First-principles data

| formula | symmetry | system | functional | result | experiment |
|---|---|---|---|---|---|
| (001)-oriented alpha-MnMoO4-type CrVO4 surface | - | - | r2SCAN+U | specific surface energy 0.89 J/m^2 | - |
| Tl5Pb | Cmmm | (131) surface | r²SCAN | E_vac − EF 3.74 eV | - |
| AgTi2(PO4)3 | R-3c | no spin | HSE06 | computed smallest direct band-gap energy Eg,dir 3.92 eV; theoretical density 3.50 g/cm³ | - |
| Y3SnSe2 | C2/c | (10-1) surface | r²SCAN | E_vac − EF 3.29 eV | - |
| AgCuHgSnTe4 | I-4 | - | HSE06 | E_f -0.26 eV/atom | - |
| niccolite (NiAs) | - | - | GGA-PBEsol | net magnetization 0.00 μB/atom | - |
| β-MgSO4 | - | - | HSE06 | computed smallest direct band-gap energy Eg,dir 7.89 eV | - |
| NiGaSn | F-43m | - | r²SCAN | mean linear thermal expansion coefficient at 300 K within the full quasi-harmonic approximation (r2SCAN) 16.0 10⁻⁶/K; r²SCAN fraction of the positive part of CTE(300 K) compensated by modes with γi < 0 0.00 % | - |
| InTaS2 | P-6m2 | - | r2SCAN+rVV10 | E_f -1.02 eV/atom | - |
| bridgmanite (MgSiO3) | Pnma | - | r²SCAN | r2SCAN electronic dielectric constant 3.18 | MgSiO3 (Pbca): electronic permittivity 2.66 (along c, 60 K, polarised infrared reflectance) |
| Co2FeO4 | Imma | - | HSE06 | E_f -1.56 eV/atom | - |
| Sc3HfSi8 | Pmm2 | - | r²SCAN | E_f -0.53 eV/atom | - |